Computed values

rhombohedral KBaSrO6I (No. 146) | r2SCAN | theoretical energy band gap: 2.93 eV
rhombohedral ScCuS2 (No. 166) | HSE06 | theoretical energy band gap: 2.40 eV [experiment: ScCuS2 (P3m1): band gap 2.05 eV (powder, diffuse reflection spectroscopy)]
orthorhombic CdZn3S2Se2 (No. 38) | HSE06 | theoretical energy band gap: 2.23 eV
monoclinic Cs4AuAgAs2 (No. 12) | HSE06 | theoretical energy band gap: 1.55 eV
hexagonal TaNbInC (No. 187) | HSE06 | theoretical energy band gap: 0.00 eV
orthorhombic BaInSb (No. 36) | HSE06 | theoretical energy band gap: 0.38 eV
wurtzite magnesium selenide (No. 186) | HSE06 | theoretical energy band gap: 3.66 eV [experiment: MgSe (zincblende, F-43m): band gap 4.0 eV]
tetragonal Ba2MgAl7 (No. 115), cell parameters taken from Ba2ZnAl7 | revTPSS | theoretical energy band gap: 0.00 eV
GaTaO4 (I41md) | MN12-SX | theoretical energy band gap: 4.28 eV [experiment: GaTaO4 (P2/c): band gap 4.61 eV (powder, diffuse reflectance)]
SnPtS4 (P-3m1), +4.5% uniaxial strain along [1-100], other dimensions held | HSE06+D3(BJ) | theoretical energy band gap: 1.31 eV
InAl4N5 (R-3m), +1.6% biaxial strain in the (0001) plane | vdW-DF3-opt2 | theoretical energy band gap: 2.63 eV [experiment: Al0.8In0.2N (alloy, P63mc): band gap 4.44 eV (film, in the basal plane, 300 K, spectroscopic ellipsometry)]
monoclinic TiRhCu (No. 15) | HISS | theoretical energy band gap: 0.00 eV
ZrSeTe (C2/m), +1.6% uniaxial strain along [100] | LDA | theoretical energy band gap: 0.00 eV
tetragonal TaO (tantalum monoxide) (No. 129), cell parameters taken from VO | MS-PBEl | theoretical energy band gap: 0.00 eV
rhombohedral RbAuICl (No. 160) | DD-RSH-CAM | theoretical energy band gap: 6.43 eV
orthorhombic Nb2Ru (No. 69) | LDA | theoretical energy band gap: 0.00 eV